Simulation summary

Te3SeO8 (Pm)
functional: SCAN+rVV10
cell volume per atom: 14.7 A^3/atom
expt.: Te3SeO8 (P-1): volume 14.64 Å³/atom (diffraction)